First-principles data

r2SCAN run on La2FeAlO6 (Fm-3m, no. 225), external pressure of 7.5 GPa finished: largest spin moment on one atom = 3.882 μB
PBEsol run on KOs2S6 (Fd-3m, no. 227), external pressure of 2 GPa finished: volume = 22.3 Å³ per atom
PET-OMat-S (machine-learned potential) run on CoRu (Pm-3m, no. 221) (remark: without LO-TO splitting) finished: top optical phonon = 187 cm⁻¹
PBE run on BaI2 (Fm-3m, no. 225) (remark: without LO-TO splitting) finished: top optical phonon = 73 cm⁻¹
PBEsol run on C15 CaAl2 (Fd-3m, no. 227), external pressure of 1 GPa finished: volume = 20.6 Å³ per atom [observed: CaAl2 (Fd-3m) at ambient pressure: volume = 21.49 Å³/atom (diffraction)]
LDA run on IrNi3GeSi3 (Pm, no. 6) finished: volume = 12.6 Å³ per atom
PBE+D3(BJ) run on Ga2AlBi3 (P6_3mc, no. 186) finished: energy of formation = 0.11 eV per atom
PBEsol run on MnIrGa2 (P4/mmm, no. 123) finished: net moment = 0.57 μB per atom
SevenNet-0 (machine-learned potential) run on ordered ZnS0.5Se0.5 (P3m1, no. 156), -1.2% equibiaxial strain in (0001) finished: volume = 21.6 Å³ per atom
PBE run on ordered Sn0.5Si0.5O2 (P2_1, no. 4), +1.5% [001] uniaxial strain finished: energy relative to the unstrained cell = 0.382 meV/atom, uniaxial stress, positive in tension = 0.372 GPa
PBEsol run on GePb5C5Sn (Cm), +2% biaxial strain in the (001) plane finished: volume = 20.4 Å³ per atom
PBE+D3(BJ) run on ordered SnS1.5Se0.5 (P3m1, no. 156), -2% equibiaxial strain in (0001) finished: strain normal to the (0001) plane = 1.558 %
GW (G0W0 from PBEsol) run on cubic CaTiO3, external pressure of 2.5 GPa finished: calculated band gap = 3.70 eV [observed: CaTiO3 (Pnma) at ambient pressure: band gap = 3.5 eV (powder)]
LDA run on PbIrPAs (P3m1, no. 156), +2% biaxial (0001) strain at constant perpendicular cell length finished: density of states within about 0.2 eV of the Fermi level = 0.424 states/eV per atom, mean Fermi velocity = 6.227 10⁵ m/s
PET-OMAD-S (machine-learned potential) run on Na2Mg2CTe (Pmm2) finished: energy of formation = 0.08 eV per atom
LDA run on BiSbS3, 2D sheet finished: mean distance to the nearest neighbour = 2.688 Å, height between the outermost atoms = 6.534 Å, lattice constant a = 3.899 Å, lattice constant b = 6.767 Å, mean distance from the S site to its first shell of neighbours = 2.783 Å
PET-OMat-S (machine-learned potential) run on HfSiC2 (Pm, no. 6) finished: volume = 12.5 Å³ per atom
PBEsol run on Ti2PtPdSi4 (Pm, no. 6), external pressure of 10 GPa finished: density of states within about 0.2 eV of the Fermi level = 0.404 states/eV per atom
PBE run on K2TaSbO6 (Fm-3m) finished: density = 6.095 g/cm³, mean distance to the nearest neighbour = 2.173 Å, lattice constant a = 8.040 Å, mean distance from the K site to its 3 nearest neighbours = 2.843 Å
r2SCAN run on AgCuPtSn (F-43m, no. 216) finished: density of states within about 0.2 eV of the Fermi level = 0.300 states/eV per atom, mean Fermi velocity = 10.93 10⁵ m/s
r2SCAN run on Pb2VO4 (P4_2/mbc, no. 135) finished: calculated gap between filled and empty bands at the mesh's k-points, which can be wider than the band gap (0 if under 0.1 eV) = 0.64 eV
PET-OMAD-S (machine-learned potential) run on Ge3As4 (Fd-3m) finished: shear modulus (Hill average) = 13.02 GPa, Young's modulus (Hill average) = 36.65 GPa, elastic constant C11 = 73.35 GPa, elastic constant C12 = 62.23 GPa, elastic constant C44 = 22.74 GPa
PET-OMat-S (machine-learned potential) run on Hf2WTiO8 (Cmm2, no. 35) finished: volume = 12.1 Å³ per atom
PBEsol run on m-ZrO2 finished: density = 5.856 g/cm³, mean distance to the nearest neighbour = 2.084 Å, lattice constant a = 5.131 Å, lattice constant b = 5.215 Å, lattice constant c = 5.298 Å, β of the conventional cell = 99.59 ° [observed: density = 5.83 g/cm³ (monoclinic, theoretical (fully dense)), a = 5.147, b = 5.205, c = 5.319 Å (powder XRD, on the paper's own axes)]
HSE06@PBE run on ordered Cd0.25Zn0.75S (P3m1, no. 156) finished: calculated band gap = 2.70 eV [observed: Cd0.25Zn0.75S (alloy, P63mc): band gap = 3.2 eV (film, optical absorption)]
PET-OMAD-S (machine-learned potential) run on InGa5Sb2As4 (Pm) finished: bulk modulus = 54 GPa
r2SCAN run on AlB2-type ScB2 (P6/mmm), -0.5% uniaxial strain along [1-100] finished: lowest optical phonon at the zone centre (negative if imaginary) = 418.8 cm⁻¹
PBEsol run on Si6GeSn5 (P3m1, no. 156), -1% equibiaxial strain in (0001) finished: energy relative to the unstrained cell = 2.513 meV/atom, mean in-plane stress, positive in tension = -1.503 GPa
r2SCAN run on Ga2NP (P-3m1, no. 164) finished: density of states within about 0.2 eV of the Fermi level = 0.316 states/eV per atom, mean Fermi velocity = 9.322 10⁵ m/s
PBE run on CaGa2Si2O8 (P-3c1, no. 165) finished: volume = 13.8 Å³ per atom
GW (G0W0 from PBE) run on ordered Cd0.5Zn0.5Te (P-4m2, no. 115), +1.6% [001] uniaxial strain finished: calculated smallest direct gap = 1.338 eV
r2SCAN run on Au3In (P-3m1, no. 164) finished: density of states within about 0.2 eV of the Fermi level = 0.325 states/eV per atom